Calculated properties

According to SCAN, Pr1 Pt2 [Fd3̄m, cubic] has a cell parameter a of 7.717 Å. As measured, it has a = 7.709 Å (diffraction). According to r2SCANh, zinc-blende InAs [F-43m] (remark: without LO-TO splitting) has an ω_max(Γ) of 214 cm^-1. As measured, it has a highest zone-centre phonon of 221.8 cm⁻¹ (polycrystal, 295 K, micro-Raman). At the BEEF-vdW level, cubic perovskite potassium nickel trifluoride shows a ΔEf of -2.35 eV/atom. At the DFT-r2SCAN level, rock-salt sodium fluoride [Fm3̄m, cubic] shows a static dielectric constant ε0 of 4.7. Experiment gives it a static permittivity of 5.1. According to vdW-DF-cx, nickel(II) sulfate [Cmcm, orthorhombic] (remark: in its own antiferromagnetic order) has a net magnetization of 0.00 μB/atom. At the SCAN level, cubic cadmium selenide [F4̄3m, cubic] shows a ΔEf of -0.70 eV/atom. In the lab, CdSe (wurtzite, P63mc) shows a formation enthalpy of -34.6 kcal/mol (298 K). According to DFT-r2SCAN, AlB2-type ScB2 [P6/mmm] has a cell parameter a of 3.142 Å and a c lattice constant of 3.526 Å. In the lab, it shows a = 3.146, c = 3.518 Å (hexagonal). At the HSEsol level, SrMgSnSe4 [Fdd2] shows a calculated bandgap energy of 2.83 eV. In the lab, SrMgSnSe4 (orthorhombic) shows a band gap of 1.8 eV. According to PBE+U, 1T-vanadium diselenide has a volume of 24.4 Å3/atom. At the PET-OMat (a learned potential that was trained on PBE), at its own relaxed structure and not DFT's level, cubic Laves phase GdPt₂ shows a volume of 19.2 Å3/atom. Experiment gives it a volume of 18.54 Å³/atom (diffraction). At the r2SCAN-L level, B2 nickel titanium shows a volume of 13.5 Å3/atom. Experimentally, TiNi (P21/m) has a volume of 13.64 Å³/atom (diffraction). At the LAK level, CaV2O6 [C2/m] (on the r2SCAN structure) shows a calculated direct band gap of 3.35 eV. At the HSEsol level, Ba3 O15 Sr2 Ti5 [C2/m, monoclinic] shows a ΔEf of -3.36 eV/atom. At the DFT-PBEsol level, Ba1 Ga2 Ge2 O8 [P2₁/c, monoclinic] shows a ΔEf of -2.07 eV/atom. According to PET-OMATPES (a learned potential that was trained on r2SCAN), at its own relaxed structure and not DFT's, B2 nickel monoaluminide has a ΔEf of -0.68 eV/atom. When it is measured, the formation enthalpy is -28.3 kcal/mol (CsCl type, 298 K). At the B3LYP level, L12 uranium trialuminide shows a cell parameter a of 4.349 Å. When it is measured, a = 4.287 Å (cubic).